BaPbNb₂O₆ (Fm3̄m) by PBEsol => mean density of states in a window of roughly ±0.2 eV centred on EF 0.317 states/eV per atom, Hill shear modulus 66.30 GPa, Young's modulus (Voigt–Reuss–Hill average) 178.3 GPa, second-order elastic constant C11 350.2 GPa, second-order elastic constant C12 112.2 GPa, second-order elastic constant C44 43.86 GPa
RuPdNi2Ge4 (Pm), -0.75% biaxial strain in the (001) plane by r²SCAN => mean density of states in a window of roughly ±0.2 eV centred on EF 0.313 states/eV per atom, energy relative to the unstrained structure 1.249 meV per atom, average in-plane stress (σxx + σyy)/2 (tensile > 0) -1.802 GPa
simple cubic elemental antimony, at 4 GPa by r²SCAN (remark: doubtful) => mean density of states in a window of roughly ±0.2 eV centred on EF 0.426 states/eV per atom
MoTiTe₄ (P4/mmm), +0.75% biaxial strain in the (001) plane by PBEsol => mean density of states in a window of roughly ±0.2 eV centred on EF 1.112 states/eV per atom, spin polarisation near the Fermi level 4.69 %, largest atomic spin magnetic moment 1.264 Bohr magnetons, energy relative to the unstrained structure 0.504 meV per atom, average in-plane stress (σxx + σyy)/2 (tensile > 0) 0.569 GPa
Ag3Sb (Pmm2), +2% uniaxial strain along [001] by LDA => mean density of states in a window of roughly ±0.2 eV centred on EF 0.296 states/eV per atom, mean Fermi speed 9.063 10⁵ m/s
NbWSi₂ (Pmmm), at 3 GPa by WC => mean density of states in a window of roughly ±0.2 eV centred on EF 0.559 states/eV per atom, mean Fermi speed 6.452 10⁵ m/s
CoCu₂ (P3̄m1) by PBEsol => mean density of states in a window of roughly ±0.2 eV centred on EF 0.779 states/eV per atom, mean Fermi speed 3.836 10⁵ m/s, spin polarisation near the Fermi level -55.28 %, largest atomic spin magnetic moment 1.461 Bohr magnetons
CuFeCl₄, two-dimensional crystal, +1% biaxial strain in its plane by PBEsol => mean density of states in a window of roughly ±0.2 eV centred on EF 0.529 states/eV per atom, spin polarisation near the Fermi level -94.34 %, largest atomic spin magnetic moment 3.620 Bohr magnetons, energy relative to the unstrained structure 0.528 meV per atom, average in-plane stress (tensile positive) 0.459 N/m
Zr₃C₂ (R3m) by SCAN (remark: doubtful) => mean density of states in a window of roughly ±0.2 eV centred on EF 0.421 states/eV per atom
Mg₂Cu₃O₅ (Imm2) by PBEsol => mean density of states in a window of roughly ±0.2 eV centred on EF 0.766 states/eV per atom
cubic tantalum(III) nitride by PBEsol+SOC => mean density of states in a window of roughly ±0.2 eV centred on EF 0.420 states/eV per atom
TiWS₃Se (P3m1), +1.5% biaxial strain in the (0001) plane, other dimensions held by PBE+D3(BJ) (remark: doubtful) => mean density of states in a window of roughly ±0.2 eV centred on EF 0.286 states/eV per atom
ZrNbIr₂ (Pm), on the lattice of ZrNbNi2 by BLYP => mean density of states in a window of roughly ±0.2 eV centred on EF 0.616 states/eV per atom, mean Fermi speed 4.402 10⁵ m/s
NbWS₂Te₂ (P3m1) by PBE+D3(BJ) => mean density of states in a window of roughly ±0.2 eV centred on EF 0.640 states/eV per atom, Hill shear modulus 20.27 GPa, Young's modulus (Voigt–Reuss–Hill average) 53.68 GPa, second-order elastic constant C11 151.9 GPa, second-order elastic constant C12 33.93 GPa, second-order elastic constant C13 15.02 GPa
face-centered cubic cobalt metal, +1% biaxial strain in the (110) plane by r²SCAN => mean density of states in a window of roughly ±0.2 eV centred on EF 0.652 states/eV per atom, mean Fermi speed 5.499 10⁵ m/s, spin polarisation near the Fermi level -61.95 %, largest atomic spin magnetic moment 1.996 Bohr magnetons [expt.: Co (cubic close-packed (fcc), nanocrystalline, Fm-3m): ordered moment 1.8 μB (film, 21.6 nm, for Co, 300 K, SQUID magnetometry)]
CrNiAs (P6̄2m) by PBE (remark: doubtful) => mean density of states in a window of roughly ±0.2 eV centred on EF 0.445 states/eV per atom, spin polarisation near the Fermi level 42.23 %
Na3As-type trirubidium arsenide (P6₃/mmc), +2% biaxial strain in the (0001) plane, other dimensions held by PBE+D4 (remark: doubtful) => mean density of states in a window of roughly ±0.2 eV centred on EF 0.099 states/eV per atom
CrMoN₂ (Pmm2), -1.5% biaxial strain in the (001) plane, other dimensions held by r²SCAN => mean density of states in a window of roughly ±0.2 eV centred on EF 0.574 states/eV per atom, mean Fermi speed 3.755 10⁵ m/s
AgPd2AuIn2 (P3m1), +0.8% biaxial strain in the (11-20) plane by PBE => mean density of states in a window of roughly ±0.2 eV centred on EF 0.375 states/eV per atom
PbGe (F4̄3m) by r²SCAN => mean density of states in a window of roughly ±0.2 eV centred on EF 0.145 states/eV per atom
NiInSn (P3m1) by LDA => mean density of states in a window of roughly ±0.2 eV centred on EF 0.421 states/eV per atom, mean Fermi speed 7.043 10⁵ m/s
NiCu₅ (C2/m), -1% biaxial strain in the (001) plane by PBEsol => mean density of states in a window of roughly ±0.2 eV centred on EF 0.412 states/eV per atom, energy relative to the unstrained structure 3.574 meV per atom
HfWZr₂Si₄ (Pm), -3% uniaxial strain along [010] by PBEsol => mean density of states in a window of roughly ±0.2 eV centred on EF 0.446 states/eV per atom, energy relative to the unstrained structure 7.226 meV per atom, uniaxial stress (tension positive) -4.935 GPa
WNb2C3 (P-3m1), +2% biaxial strain in the (0001) plane, other dimensions held by PBE => mean density of states in a window of roughly ±0.2 eV centred on EF 0.428 states/eV per atom, average in-plane stress (σxx + σyy)/2 (tensile > 0) 13.71 GPa